rhombohedral GaF₃ was studied in HSE06, where its calculated minimum vertical band gap equals 7.571 eV. Experimentally, it has a band gap of 9.6 eV (rhombohedral).
Ti₂Pt₂GeSi in No. 160 (+2% equibiaxial strain in (112̄0), other strain components zero) was studied in PW91, where its calculated minimum vertical band gap equals 1.124 eV.
Within GFN1-xTB (tight binding), 19H-SiC ((101̄0) in-plane biaxial strain of +0.5%) is found to have a calculated minimum vertical band gap of 3.045 eV. In experiments on unstrained SiC (cubic, F-43m), the smallest direct gap is 6.0 eV (300 K).
Within PBE0@PBE, CdZnSn₂O₆ in No. 146 ((0001) in-plane biaxial strain of +0.5%) is found to have a calculated minimum vertical band gap of 3.671 eV.
Within PBEsol, AgCd2GaS4 in Pmn21 is found to have a calculated minimum vertical band gap of 0.978 eV. When AgCd2GaS4 (Pmn21) is measured, the band gap is 2.15 eV (300 K).
GaS in No. 187 (cell parameters taken from GaSe) was studied in r2SCAN+rVV10, where its calculated minimum vertical band gap equals 1.205 eV. Experiment gives unstrained GaS (P63/mmc) a smallest direct gap of 2.92 eV (modulated reflectance at room temperature).
Within PBE, Pb5SSe4 in Immm (+2.4% uniaxial strain along [001]) is found to have a calculated minimum vertical band gap of 0.438 eV.
InGa₂PAs₂ in No. 44 was studied in GW (G₀W₀@PBE), where its calculated minimum vertical band gap equals 0.885 eV.
CuPt-type InGaP₂ ((0001) in-plane biaxial strain of +1.5%) was studied in HSE06@PBE, where its calculated minimum vertical band gap equals 1.306 eV. In experiments on unstrained InGaP2 (CuPt-ordered, R3m), the band gap is 1.8 eV (298 K, approximate, spontaneously ordered sample).
akimotoite (MgSiO3) in R-3 (at 2.5 GPa) was studied in HSE06@PBE, where its calculated minimum vertical band gap equals 8.371 eV. Experimentally, MgSiO3 (enstatite, Pbca) at ambient pressure has a band gap of 8.8 eV (300 K, normal-incidence specular reflectance).
Within HSE06@PBE, paraelectric SbSI in Pnma (+2.4% uniaxial strain along [010]) is found to have a calculated minimum vertical band gap of 2.420 eV. Experimentally, unstrained SbSI (paraelectric, Pnma) has a smallest direct gap of 1.88 eV (along c, 298 K, E parallel to c, absorption edge).
Mg₂SiO₄ in No. 227 was studied in PBE+U, where its calculated minimum vertical band gap equals 4.522 eV. Experimentally, Mg2SiO4 (forsterite, Pnma) has a band gap of 8.7 eV (300 K, normal-incidence specular reflectance).